DFT results

formula; symmetry; theory; calculated bandgap [eV]; observed
ordered HfOs2Sn0.5Si0.5; P4/mmm; r²SCAN; 0.60; -
Y2MgSe4 spinel; -; HSE06; 2.18; -
NaSr6Ni4O15; R32; HSE06; 0.00; -
CuMg2InW4O16; P2/c; HSE06; 2.20; -
Ti7In2Ga2B8; Pmn2_1; r²SCAN; 0.00; -
Ni4O3; Pm-3m; r²SCAN; 0.00; -
Na2PbS2; C2/c; DD-r²SCANH with spin-orbit coupling; 2.86; -
LaBi5O9; Cm; HSE06; 2.13; -
Cs3LiAgCuTeS2; P2_1/m; HSE06+D3; 1.85; -
rhodonite (MnSiO3); -; r²SCAN+U; 3.25; -
LiSbSeS; Pnma; HSE06; 1.97; -
MgZn5O6; P31m; HSE06; 2.92; -
Mg2Be3(PO4)3(OH)·6H2O; P6_3; r²SCAN; 6.22; -
Ti8Sb6Se9S16; P1; HSE06; 0.00; -
Ni(C4H6N8)(N3)2; P-1; HSE06; 4.06; -
Ca3GaAs3; Pnma; G0W0 with spin-orbit coupling; 1.27; -
BaAg2GeS4; I-42m; DD-RSH-CAM with spin-orbit coupling; 2.22; band gap = 2.02 eV (powder, UV-Vis-NIR diffuse reflectance)
TlLaSe2; R-3m; HSE06; 2.20; -
TaNbO5; Cm; r²SCAN+rVV10; 2.62; -
Y2MgO2Se2; R-3m; HSE06; 3.47; -
TlAgZn7Be7S16; Cm; r²SCANh; 1.76; -
MoAs2Te2; P3; HSE06; 1.17; -
Ba16CuAl6NbSb8S40; P1; DD-r²SCANH with spin-orbit coupling; 1.79; -
CsGdI4; Pbcm; HSE06; 3.34; -
ordered Sr2Ag3Hg0.5Cd0.5As3O12; P-1; r²SCANh; 2.36; -
IrPd8Au3Sb12; P-31m; r²SCAN; 0.00; -
ScMo2N4; Pnnm; r²SCAN; 0.00; -
orthorhombic CaSiN2; -; r²SCAN; 4.08; optical gap = 4.16 eV (orthorhombic, approximate value, diffuse reflection spectrum)
Co3Cu; R-3m; r²SCAN; 0.00; -
KCuHfSe3; P2_1/m; DD-r²SCANH with spin-orbit coupling; 1.47; band gap = 1.3 eV (powder, diffuse reflectance)
Cu3MgCdIn3Si4S16; P-4; HSE06; 2.73; -
EuAg12Cd5Sn5SiTe12Se12; C2; HSE06; 0.65; -